DFT results

GGA-PBE gives a neutral vacant O site (Va_O) (next to 2 Al and 1 Ga) in β-AlGaO₃ (calculated in a cell of 30 atoms) an average outward breathing displacement of the defect's nearest neighbours of -0.115 Å and a maximum host-atom displacement of 0.151 Å.

Experiment gives Mg2SiO4 (Fd-3m) a bulk modulus of 185 GPa (ultrasonics). rigid-ion Morse (force field) gives cubic Mg₂SiO₄ (magnesium orthosilicate) (space group Fd-3m, #227) a bulk modulus B_0 of 182 GPa.

r2SCAN+rVV10 predicts that a sheet of Ti3SnS8 (space group P-3m1) (2 layers) has an ionization energy of 6.45 eV.

MACE-MPA-0 (machine-learned potential) predicts that cubic CdAuMg₂ (space group Fm-3m, #225) has a bulk modulus B_0 of 58 GPa.

PET-OMAD-S+D3(BJ) (machine-learned potential) gives rhombohedral In₂SeS (space group R3m, #160) a formation energy per atom of -0.50 eV/atom.

r²SCAN gives Au on the Pt site (Au_Pt) in fluorite-type Ga₂Pt (space group Fm-3m, #225) (1/8 substitution) (remark: doubtful) a DOS within ~0.4 eV of E_F of 0.405 states/eV per atom.

GGA-PBE gives Fe on the Ru site (Fe_Ru) in a sheet of RuOCl₂ (-1% in-plane biaxial strain, 11.1% Fe doping) a maximum atom-resolved spin moment of 2.778 μ_B.

RPBE predicts that monoclinic Ga₃PAs₂ (space group Cm, #8) has a theoretical E_gap of 0.73 eV.

GGA-PBEsol predicts that trigonal Al₃Cu (space group P-3m1, #164) has a lattice parameter along the a axis of 2.788 Å, a lattice parameter c of 8.811 Å, a volumetric mass density of 4.045 g/cc, an average nearest-neighbour interatomic distance of 2.647 Å and a smallest interatomic separation of 2.600 Å.

GGA-PBEsol predicts that Ga2Al2SbAs3 (space group Fmm2) has a formation energy per atom of -0.29 eV/atom.

GGA-PBEsol gives trigonal InBSb₂ (space group P3m1, #156) a lattice parameter along the a axis of 4.046 Å, a lattice parameter c of 7.142 Å, a volumetric mass density of 6.053 g/cc, an average nearest-neighbour interatomic distance of 2.429 Å and a smallest interatomic separation of 2.282 Å.

CHGNet 0.3.0 (machine-learned potential) gives orthorhombic NiCo₂Ir (space group Pmmm, #47) (remark: not the ground state) a volume per atom of 11.7 Å3/atom.

PET-OMat-S (machine-learned potential) predicts that orthorhombic Cu₅PtNi₂Co₄ (space group Pmm2, #25) has a formation energy per atom of 0.07 eV/atom.

GGA-PBE predicts that orthorhombic InNi₂Sb (space group Pmn2₁, #31) (remark: doubtful: it includes the strain energy of another functional's geometry) has a formation energy per atom of -0.06 eV/atom.

GGA-PBE gives Te substituting for Se in Cu2ZnSnSe4 (space group I-42m) (1 in 20) a theoretical energy of the lowest unoccupied state relative to the highest occupied state of 0.000 eV.

Experimentally, MnBi2Te4 (R-3m) has an ordered moment of 4.04 μB (for Mn, 10 K, neutron powder diffraction). vdW-DF-C09 gives MnBi2Te4 (space group R-3m) a maximum atom-resolved spin moment of 4.437 μ_B.

PET-MAD-S 1.6 (machine-learned potential) gives rhombohedral YCl (yttrium monochloride) (space group R-3m, #166) (remark: doubtful: it includes the strain energy of another functional's geometry) a formation energy per atom of -1.71 eV/atom.

r2SCAN+D4 gives monoclinic In₄Te₅S (space group Cm, #8) a theoretical maximum gap around the Fermi energy of 0.951 eV and a theoretical energy of the lowest unoccupied state relative to the highest occupied state of 0.951 eV.

PBE+D3(BJ) gives an isolated sheet of 1T-SnSSe (3-layer-thick film) (remark: doubtful) an ionization energy of 6.37 eV.

HSE06@PBE gives a sheet of PAsO4 (space group Pnma) (2 layers) a theoretical minimum direct energy gap of 5.966 eV.

r²SCAN predicts that a neutral N vacancy (next to 6 Ti) in Zr2Ti2CN3 (space group R3m) (32-atom cell) has a DOS within ~0.4 eV of E_F of 0.329 states/eV per atom.

GGA-PBE gives monoclinic Sn₂GeSi₅ (space group Pm, #6) (remark: doubtful: the gap is so narrow that the bands may be inverted) a CBM effective mass of 0.16 m0.

SCAN predicts that orthorhombic Nb₂TaN₃ (space group Amm2, #38) has a DOS within ~0.4 eV of E_F of 0.112 states/eV per atom.

revPBE predicts that the (11-20) facet of rhombohedral IrRu (space group R-3m, #166) (5.4 Å slab) (remark: doubtful: it includes the strain energy of another functional's geometry) has a surface energy per unit area of 2.73 J m-2.

HSE06@PBE gives an isolated sheet of monoclinic BiSbTe₃ (space group P2₁/m, #11) (2-layer-thick film) a theoretical E_gap of 0.72 eV.

optB86b-vdW gives tetragonal BiGaZr₂Te₂ (space group P-4m2, #115) (remark: doubtful) a DOS within ~0.4 eV of E_F of 0.277 states/eV per atom.

In experiments on Mn2V2O7 (C2/m), the volume is 12.85 Å³/atom (diffraction). MACE-MPA-0 (machine-learned potential) gives monoclinic Mn₂V₂O₇ (manganese pyrovanadate) (space group C2/m, #12) a volume per atom of 13.5 Å3/atom.

As measured, bulk SiC (β, sphalerite, F-43m) has a band gap of 2.3 eV (298 K). HSE06@PBE gives the (110) facet of 3C-silicon carbide (6.2 Å thick hydrogen-passivated film) a theoretical E_gap of 3.43 eV.

GGA-PBEsol gives the (100) facet of orthorhombic Pt₂GeSi (space group Pmn2₁, #31) (7.3 Å slab) a surface energy per unit area of 1.54 J m-2.

SCAN gives the (111) facet of cubic Cs₂SeBr₆ (cesium hexabromoselenate) (space group Fm-3m, #225) (18.5 Å slab) an ionization energy of 6.45 eV.

r²SCAN gives the (100) facet of orthorhombic Ga₃NAs₂ (space group Imm2, #44) (5.7 Å slab) an E_vac − E_CBM of 4.38 eV.

GGA-PBE predicts that the (010) facet of cerussite (lead carbonate) (7.9 Å slab) has an average nearest-neighbour interatomic distance of 1.530 Å, a distance between the top and bottom atomic planes of the slab of 7.353 Å and a smallest interatomic separation of 1.256 Å.